r2SCAN+D3(BJ) run on Ga4TeSeS2 [#6], atomically thin sheet, thickness 1 layer finished: calculated minimum vertical band gap = 1.925 eV
rVV10 run on SnZnTe2 [P63mc], sheet, 1 layer finished: hole effective mass mh* harmonically averaged over directions = 0.175 m0
optB88-vdW run on BaScAs [#129], Pb_As defect, site fraction 1/8 finished: N(E) within ~0.4 eV of EF = 1.053 states/eV per atom
DFT-HSE06 run on Nb4AsP3 [Cm], neutral As-on-P antisite (site 5 of 6), 32-atom cell, from the pure elements (remark: doubtful: it includes the strain energy of another functional's geometry) finished: energy of formation = 0.60 eV
DFT-PBEsol run on V3Mn2Al2 [R-3m], neutral V vacancy (4-fold site), 28-atom cell, from the pure elements finished: energy of formation = 1.79 eV
r2SCAN+D3(BJ) run on In8TeS2Se5 [#156], V_Se⁰ defect (site 5 of 5), simulation box of 48 atoms finished: average outward displacement of the defect's nearest neighbors = -0.427 Å, maximum host-atom displacement = 0.427 Å
DFT (LDA) run on Ca3Mn6S2I16 [Cm], middle pair (remark: doubtful: it includes the strain energy of another functional's geometry) finished: defect–defect interaction energy (negative if attractive) = 0.041 eV
DFT-r2SCAN run on Nb2Au3 [I4/mmm], (110) surface, 4.1 Å film finished: calculated bandgap = 0.00 eV
PBEsol+DMFT run on (100) MoIr2Co surface [#139], 5.7 Å thick layer finished: calculated bandgap = 0.00 eV
DFT-PBEsol run on (010) TlHClBr surface [#8], 12.5 Å thick layer finished: electron affinity (EA) = 2.56 eV
DFT-PBEsol run on (010) Ag2GeS3 surface [#9], 6.0 Å thick layer finished: calculated minimum vertical band gap = 1.098 eV; vs measured: bulk Ag2GeS3 (Cmc21): smallest direct gap = 2.13 eV (powder, UV-vis diffuse reflectance)
rVV10 run on Ni9Si2Sb [#123], Co_Ni defect (site 2 of 4), 11.1% Co-doped finished: N(E) within ~0.4 eV of EF = 0.793 states/eV per atom
DFT (LDA) run on SiCN2 [#31] (remark: doubtful: it includes the strain energy of another functional's geometry) finished: enthalpy of mixing ΔH_mix from the Pnnm end members CN and SiN = 245.3 meV/atom
N12 run on (010) LaTl5Te4 surface [#12], 6.9 Å thick layer finished: electron affinity (EA) = 3.14 eV
DFT-r2SCAN run on Nb5Te4 [#87], N_Te defect, site fraction 1/12 finished: c = 3.816 Å, average nearest-neighbor distance at the 6-coordinate dopant site = 2.436 Å, per-atom volume change ΔV/V0 = 2.652 %
DFT-PBEsol run on (110) NbW3Mo2 surface [#74], 6.1 Å thick layer finished: specific surface energy = 3.76 J m-2
rVV10 run on MnSeTe [P3m1], sheet, 3 layers finished: cleavage energy = 0.53 J m-2
DFT-PBEsol run on Fr2Pd3Te4 [Fmmm], (110) surface, 6.0 Å film finished: electron affinity (EA) = 3.23 eV
DFT-r2SCAN run on (11-20) AlNbCN surface [#156], 9.7 Å thick layer finished: N(E) within ~0.2 eV of EF = 0.298 states/eV per atom
DFT-r2SCAN run on LiCrS2 [#12], Cr_Li⁰ defect, simulation box of 32 atoms finished: net magnetic moment of the simulation cell (spin only) = 5 μB, maximum spin magnetic moment on a single atom = 3.501 μB
DFT-r2SCAN run on Sr4SbTe3 [Pm-3m], Bi substituting for Sb, 1 in 4 finished: lattice constant a = 6.718 Å, average nearest-neighbor distance at the 6-coordinate dopant site = 3.409 Å, per-atom volume change ΔV/V0 = 0.280 %
DFT (LDA) run on Ca2Pt3Cu [R-3m], neutral Ca vacancy, 24-atom cell finished: N(E) within ~0.4 eV of EF = 0.489 states/eV per atom
r2SCAN+SOC run on In4AlN2As3 [Cm], Cd substituting for In (next to 4 As), 1 in 12 finished: N(E) within ~0.4 eV of EF = 0.129 states/eV per atom
DFT-PBEsol run on In5Al3Sb8 [#8], V_Sb⁰ defect (site 5 of 8), 48-atom cell, chemical potentials of the pure elements (remark: doubtful) finished: energy of formation = 2.03 eV